Experiment gives RhGa3 (Cmc21) a volume of 15.56 Å³/atom (diffraction). DFT (PBEsol) predicts that RhGa₃ (Pm3̄m) has a cell volume per atom of 14.6 Å^3/atom.
SCAN+rVV10 predicts that Ag₃Au₃O₄ (R3̄m) has a cell volume per atom of 15.9 Å^3/atom.
DFT (PBEsol) gives CaMgS₂ (R3̄m) a cell volume per atom of 19.8 Å^3/atom.
MS-PBEl gives BaRuRhP₂ (I4̄m2) a cell volume per atom of 20.0 Å^3/atom.
SevenNet-0 (machine-learned potential) gives Nb8Hf (I4/mmm) a cell volume per atom of 18.6 Å^3/atom.
r2SCAN+rVV10 predicts that GaSb3STe5 (R3m) (at 2 GPa) has a cell volume per atom of 28.2 Å^3/atom.
Experimentally, Ca4LaB3O10 (Cm) at ambient pressure has a volume of 13.01 Å³/atom (diffraction). MACE-MPA-0 (machine-learned potential) predicts that Ca4LaB3O10 (Cm) (at 2.5 GPa) has a cell volume per atom of 12.9 Å^3/atom.
r2SCAN meta-GGA gives In₄AsPSb₂ (I4̄) (+2% uniaxial strain along [001]) a cell volume per atom of 31.1 Å^3/atom.
WC predicts that Sr3CaZn2 (P4/mmm) has a cell volume per atom of 32.8 Å^3/atom.
r2SCAN+rVV10+SOC predicts that SrCaNCl (P3̄m1) has a cell volume per atom of 20.7 Å^3/atom.
As measured, unstrained LiNbO2 (P63/mmc) has a volume of 9.66 Å³/atom (diffraction). r2SCAN meta-GGA predicts that layered LiNbO₂ (-3% uniaxial strain along [11-20]) has a cell volume per atom of 9.3 Å^3/atom.
r2SCAN meta-GGA predicts that Li3AgCl4 (R3m) has a cell volume per atom of 21.9 Å^3/atom.